Simulation summary

Formula & Space group & System & Method & Remark & Result & observed \\
\hline
tetragonal PbVO$_3$ & - & magnetic ordering: ferromagnetic & optB86b-vdW & - & total magnetic moment per atom 0.20 Bohr magnetons per atom & - \\
HfNbN$_2$ & C2/m & C2/m ordering & DFT (PBEsol) & - & ΔH$_f$ -1.61 eV per atom & - \\
MoGeSi & Pnma & - & DFT (PBEsol) & - & maximum distance from Ge to its first-shell neighbors 2.970 Å & - \\
PbSnO2 & - & sheet & DFT (PBEsol) & doubtful & electron affinity (EA) 3.16 eV & - \\
zinc-blende Si$_{0.5}$Ge$_{0.5}$ & F$\bar{4}$3m & - & revTPSS & without LO-TO splitting & top zone-centre optical mode 409 1/cm & Si0.5Ge0.5 (diamond-type random alloy, Fd-3m): highest zone-centre phonon = 490 cm⁻¹ (film, 300 K, Raman scattering) \\
InGaPAs & R3m & (0001) in-plane biaxial strain of +1%, no out-of-plane cell relaxation & GFN1-xTB (tight binding) & without LO-TO splitting & top zone-centre optical mode 313 1/cm & - \\
TaWMoAs$_3$ & Amm2 & - & DFT (LDA) & doubtful: it includes the strain energy of another functional's geometry & ΔH$_f$ -0.26 eV per atom & - \\
NbCrSi & P3m1 & - & DFT (PBEsol) & - & lowest zone-centre optic mode frequency (negative when imaginary) 68.99 1/cm & - \\